First-principles data

Task: estimate the GGA-PBEsol result for ZnAg₂Sn (#225) (remark: doubtful: the cell is unstable against strain in DFT).
Answer: stiffness matrix element C11 70.50 GPa, stiffness matrix element C12 93.98 GPa and stiffness matrix element C44 -13.10 GPa

Task: estimate the PET-OMAD-S (machine-learned potential) result for Cd₆ZnSeTe₆ (#8) (remark: without LO-TO splitting).
Answer: highest-frequency Γ mode without LO–TO splitting 180 cm-1

Task: estimate the GGA-PBEsol result for LaY2LuO6 (Pm) (+4.5% shear strain between [001] and [010]).
Answer: mean nearest-neighbor separation 2.246 Å, min. La–1NN distance 2.295 Å and maximum first-shell La–neighbour separation r_max 2.748 Å

Q: What does MACE-MPA-0 (machine-learned potential) give for MgGeN₂ (#156)?
A: The atomic volume is 12 Å^3/atom.

Q: What does PBE+D3(BJ) give for AlB₇N₈ (#44)?
A: The calculated band-gap energy is 2.0 eV.

Task: estimate the vdW-DF-cx result for WN (#186).
Answer: atomic volume 12 Å^3/atom
Experiment gives WN (P-6m2) a volume of 10.23 Å³/atom (diffraction).

Task: estimate the GGA-PBE result for a two-dimensional (2D) nanosheet of ZrS₂ (isotropic in-plane strain of +1%).
Answer: strain energy Es 1.712 meV atom⁻¹ and average in-plane stress (tensile positive) 0.867 N/m

Task: estimate the SCAN result for PbAl₂HfO₆ (#44).
Answer: harmonic mean of the directional hole effective masses 1.299 m_e

Task: estimate the GGA-PBEsol result for TiCoNiSi₂ (#119).
Answer: mass density 5.884 g/cm³, mean nearest-neighbor separation 2.331 Å, lattice constant a 3.568 Å, lattice parameter c 9.826 Å and average Ti-site bond length (16 nearest neighbors) 2.901 Å

Q: What does r²SCAN+D3(BJ) give for MgSn₅O₆ (#99)?
A: The formation energy from the elements is -1.6 eV/atom.

Task: estimate the SCAN result for RhRu₂Ag (#156).
Answer: D(E) averaged from about 0.2 eV below to about 0.2 eV above EF 0.996 states/eV per atom and mean Fermi speed 3.788 10⁵ m/s

Task: estimate the rev-vdW-DF2 result for Ge₂SbAlTe₅ (#156) ((0001) in-plane biaxial strain of +1%).
Answer: atomic volume 29 Å^3/atom